Calculations on a Ti_In center in In1 N3 Sc1 Y1 [Imm2, No. 44] (1 of 9 replaced) with GGA-PBE yield a calculated largest energy gap near the Fermi level of 1.174 eV and a calculated gap between the highest occupied and lowest unoccupied levels of 0.000 eV.
With HSE06@PBE, we obtain for a v_S× center (site 1 of 2) in 4H-ZnS (32-atom supercell) a calculated largest energy gap near the Fermi level of 2.394 eV and a calculated gap between the highest occupied and lowest unoccupied levels of 2.394 eV. When undoped ZnS (4H, P63mc) is measured, the band gap is 3.85 eV.
Calculations on a v_Na× center in antiperovskite Na₃OCl (35-atom supercell) with BLYP yield a calculated largest energy gap near the Fermi level of 2.601 eV and a calculated gap between the highest occupied and lowest unoccupied levels of 0.000 eV.
Calculations on a v_Ba× center (site 2 of 2) in Ba2 In1 Te5 Y1 [P2₁, No. 4] (36-atom supercell) with r²SCAN (remark: doubtful: the moment doesn't fit the electron count, so bands are partly filled on this k-mesh) yield a calculated largest energy gap near the Fermi level of 1.000 eV and a calculated gap between the highest occupied and lowest unoccupied levels of 0.000 eV. In experiments on undoped Ba2 In1 Te5 Y1 (Cmc21), the band gap is 1.36 eV (powder, diffuse reflectance).
With WC, we obtain for ScAlO3 [R-3] a calculated largest energy gap near the Fermi level of 4.579 eV and a calculated gap between the highest occupied and lowest unoccupied levels of 4.579 eV.
With HSE06@PBE, we obtain for Ge1 N4 Si2 [I-42d, No. 122] a calculated largest energy gap near the Fermi level of 4.591 eV and a calculated gap between the highest occupied and lowest unoccupied levels of 4.591 eV.
Calculations on AlGa2N3 [Imm2] with mBJ yield a calculated largest energy gap near the Fermi level of 3.576 eV and a calculated gap between the highest occupied and lowest unoccupied levels of 3.576 eV. As measured, AlGa2N3 (alloy, P63mc) has a band gap of 4.09 eV (film, photoluminescence peak).
Calculations on a Se_N center (next to 3 Si) in ordered Ge₁.₅Si₁.₅N₄ [R3, No. 146] (1 of 16 replaced) with PW91 yield a calculated largest energy gap near the Fermi level of 1.478 eV and a calculated gap between the highest occupied and lowest unoccupied levels of 0.000 eV.